r²SCAN+rVV10 run on Ga₂AlB₃N₆ in R3, pressure: 1.5 GPa finished: mean electron effective mass = 0.49 electron masses
PET-OMat-S (machine-learned potential) run on MnPd in C2/m (remark: not the ground state) finished: formation energy = -0.15 eV per atom
GW (G₀W₀@LDA) run on WMoS3Se in P3m1, at 2 GPa (remark: doubtful) finished: theoretical smallest direct gap = 2.096 eV
GLLB-SC run on BaZrO₂Cl₂ in P4mm, pressure: 16 GPa finished: mean electron effective mass = 0.81 electron masses
revPBE+D3(BJ) run on ordered Sn₀.₂₅Si₀.₇₅O₂ in C2 finished: theoretical band gap = 3.72 eV
PBEsol run on Mg3Cd5S7Se in P3m1 finished: theoretical band gap = 1.11 eV
r²SCAN run on Li₂Mn₃GaO₈ in R3̄m, [112̄0]–[0001] shear strain: +0.75% finished: net magnetic moment = 0.57 μB per atom
MACE-MPA-0 (machine-learned potential) run on Zr₂Si₃C₅ in R3m (remark: without LO-TO splitting) finished: highest zone-center phonon frequency = 770 cm⁻¹
LDA run on Ta₂O₅ in C2/m, initialized in the C2 phase finished: density = 7.988 g/cm³, mean distance to the nearest neighbour = 1.911 Å, lattice constant a = 7.074 Å, lattice constant b = 7.546 Å, lattice constant c = 3.778 Å, β of the conventional cell = 114.3 ° [lab value: Ta2O5 (rhombic): density 8.2 g/cm³]
PBEsol run on InGa2Sb3 in I-4m2, +2.4% biaxial strain in the (100) plane finished: volume = 31.6 Å³ per atom
GFN1-xTB (tight binding) run on Ti₃V₂C₂N₃ in R3m finished: volume = 8.7 Å³ per atom
PBE run on TiCoAgAl in P4mm finished: volume = 14.6 Å³ per atom
r²SCAN run on cubic SrVO3 in Pm-3m finished: net magnetic moment = 0.20 μB per atom
r²SCAN+rVV10 run on Sc4InN5 in R-3m, +0.8% biaxial strain in the (0001) plane finished: theoretical smallest direct gap = 1.867 eV
r²SCAN run on ordered Si₀.₅Sn₀.₃₇₅Ge₀.₁₂₅ in P4̄3m finished: formation energy = 0.14 eV per atom
PET-OMAD-S (machine-learned potential) run on TaSbO5 in I4mm finished: volume = 18.5 Å³ per atom
PBEsol run on WCoGe in P6̄2m finished: lattice constant a = 5.989 Å, lattice constant c = 3.821 Å, density = 13.24 g/cm³, mean distance to the nearest neighbour = 2.402 Å, shortest distance from W to its first shell of neighbours = 2.553 Å, longest distance from W to its first shell of neighbours = 3.091 Å
LAK run on GaB₂N₂As in P3m1 (remark: doubtful: it includes the strain energy of another functional's geometry) finished: formation energy = -0.09 eV per atom
HSE06@PBE run on CsInCl₂ in Cmcm, [100]–[001] shear strain: +3% finished: theoretical smallest direct gap = 2.657 eV
LDA run on TiSi5N8 in I-4 finished: lowest optical phonon at the zone centre (negative if imaginary) = 128.2 cm⁻¹, mean electronic relative permittivity = 5.521, long-wavelength refractive index (mean over directions) = 2.350, birefringence (extraordinary less ordinary index) = 0.051
LDA run on SiS₂ in P3₂21 finished: shear modulus (Hill average) = 19.26 GPa, Young's modulus (Hill average) = 49.91 GPa, elastic constant C11 = 56.52 GPa, elastic constant C12 = 33.81 GPa, elastic constant C13 = 17.18 GPa
PBE run on Ge₂BiSb₃Te₈ in R3m, (0001) biaxial strain, ε_∥ = +1%, ε_⊥ = 0 finished: density of states within about 0.4 eV of the Fermi level = 0.405 states/eV per atom, energy relative to the unstrained cell = 1.654 meV/atom, mean in-plane stress, positive in tension = 0.882 GPa
r²SCAN run on rock-salt NaCl in Fm-3m finished: mean electron effective mass = 0.41 electron masses
PET-OMAD-S (machine-learned potential) run on wurtzite MgO finished: energy relative to the P42/mnm structure = -29.98 meV/atom
LDA run on Al2B3N2P3 in Cm finished: theoretical band gap = 0.00 eV
PBEsol run on Ba2ZrTiO6 in P4/mmm, -1% uniaxial strain along [001] finished: theoretical band gap = 1.79 eV [lab value: unstrained Ba2ZrTiO6 (alloy, Pm-3m): band gap 3.3 eV (diffuse reflectance)]
PET-OMat-S (machine-learned potential) run on GeSb₂Se₄ in I4̄m2 finished: formation energy = -0.15 eV per atom
PBEsol run on ordered InP₀.₇₅Sb₀.₂₅ in R3m finished: formation energy = -0.13 eV per atom
PBEsol run on cubic K₂SnBr₆ in Fm3̄m, biaxially strained by -0.8% in the (001) plane (remark: doubtful) finished: hole mass (harmonic mean over directions) = 0.992 m_e
PBEsol run on HfZr₃C₂N₂ in Pmm2, lattice parameters set to HfTi₃C₂N₂ values finished: density of states within about 0.2 eV of the Fermi level = 0.174 states/eV per atom
PBEsol run on HfTaCSi in R3m (remark: doubtful: it includes the strain energy of another functional's geometry) finished: formation energy = -0.59 eV per atom
PBE run on rutile (TiO₂) finished: volume = 10.7 Å³ per atom [lab value: volume 10.38 Å³/atom (diffraction)]